DFT results

crystal, symmetry, system, theory, remark, result, expt.
YZnAsO, R-3m, "(11-20) surface, 9.8 Å film", r2SCAN meta-GGA, -, surface energy 0.88 J/m², -
MgCd4S5, I-4m2, "(100) surface, 6.2 Å film", r2SCAN meta-GGA, -, surface energy 0.54 J/m², -
orthorhombic Li2ZnGeO4 (lithium zinc orthogermanate), "Pmn2_1, No. 31", -, MACE-MPA-0 (machine-learned potential), -, lowest optical phonon at the zone centre (negative if imaginary) 93.44 cm⁻¹, -
monoclinic RaCoN3, "C2/m, No. 12", -, r2SCAN meta-GGA, -, energy of formation -0.35 eV per atom, -
orthorhombic Ag3PS4 (silver orthothiophosphate), "Pmn2_1, No. 31", -, DFT (PBEsol), -, theoretical band gap 0.98 eV, "band gap = 2.43 eV (powder, diffuse reflectance)"
La8AuZn2, C2/m, -, mBEEF, -, theoretical band gap 0.00 eV, -
CsYMnBr6, P312, "(11-20) surface, 10.5 Å film", HSE06 hybrid DFT, -, electron affinity 2.49 eV, -
FePd2Ni5, I4/mmm, "(100) surface, 7.3 Å film", HSE12s, -, density of states within about 0.2 eV of the Fermi level 0.206 states/eV per atom; spin polarisation near the Fermi level 4.16 %; largest spin moment on one atom 3.378 μB, -
tetragonal Hf4MoGe3(100) surface, "I4/mcm, No. 140", 10.4 Å film, r2SCAN meta-GGA, -, work function 4.03 eV, -
trigonal B6P2AsSb3, "P3m1, No. 156", "neutral antimony monovacancy (VSb) (site 1 of 3), 48-atom cell, from the pure elements", HSE06 hybrid DFT, doubtful: it includes the strain energy of another functional's geometry, defect formation energy 5.00 eV, -
tetragonal Ti3Nb2CN4, "I4mm, No. 107", "neutral niobium monovacancy (VNb) (next to 4 C and 2 N), 50-atom cell, from the pure elements", PET-OMat-S (machine-learned potential), -, defect formation energy 2.70 eV, -
tetragonal Hf4FePt(101) surface, "P4/mcc, No. 124", 6.3 Å film, r2SCAN meta-GGA, -, density of states within about 0.2 eV of the Fermi level 0.962 states/eV per atom, -
trigonal K3TiTa2O9, "P-3m1, No. 164", "neutral tantalum monovacancy (VTa), 30-atom cell, from the pure elements", r2SCAN-L, doubtful: it includes the strain energy of another functional's geometry, defect formation energy 18.22 eV, -
orthorhombic Ag7Al3, "Pmm2, No. 25", -, vdW-DF3-opt2, doubtful, density of states within about 0.2 eV of the Fermi level 0.279 states/eV per atom, -
monoclinic RbAgS3(001) surface, "C2/c, No. 15", 3.5 Å film, HSE06 hybrid DFT, -, electron affinity 2.21 eV, -
monoclinic WMo2Al8(100) surface, "C2/m, No. 12", 4.5 Å film, BLYP, -, density of states within about 0.2 eV of the Fermi level 0.603 states/eV per atom, -
SrTiO3, P21/m, "(100) surface, 21.5 Å film", OFR2, -, theoretical band gap 3.49 eV, "bulk SrTiO3 (perovskite): band gap = 3.2 eV (indirect, approximate)"
cubic Nb3Pd, "Pm-3n, No. 223", "neutral palladium monovacancy (VPd), 32-atom cell", DFT (PBEsol), -, density of states within about 0.4 eV of the Fermi level 1.109 states/eV per atom, -
tetragonal SrZrPt2, "P4/mmm, No. 123", -, PET-MAD-S 1.6 (machine-learned potential), without LO-TO splitting, top optical phonon 188 cm⁻¹, -
triclinic Al2Ga4AsP5, "P1, No. 1", -, HSE06 hybrid DFT, -, onset of strong absorption (10 per μm) 3.440 eV; reflectance at 589 nm 26.85 %; refractive index at 589 nm 3.151; extinction coefficient at 589 nm 0.000; refractive index at 193 nm 2.041; extinction coefficient at 193 nm 3.112, -
B2 RhGa(110) surface, "Pm-3m, No. 221", 4.2 Å film, r2SCAN meta-GGA, -, density of states within about 0.2 eV of the Fermi level 0.670 states/eV per atom, -
hexagonal Sc3Rh2In3, "P-62m, No. 189", "ruthenium substitutional on rhodium (RuRh), 1 in 6", rev-vdW-DF2, -, density of states within about 0.4 eV of the Fermi level 0.654 states/eV per atom, -
orthorhombic SrSbO2Cl(100) surface, "Cmcm, No. 63", 5.6 Å film, HSE12, -, electron affinity 3.55 eV, -
rhombohedral CsErS2(11-20) surface, "R-3m, No. 166", 8.1 Å film, DFT (PBEsol), -, net moment 0.75 μB per atom, -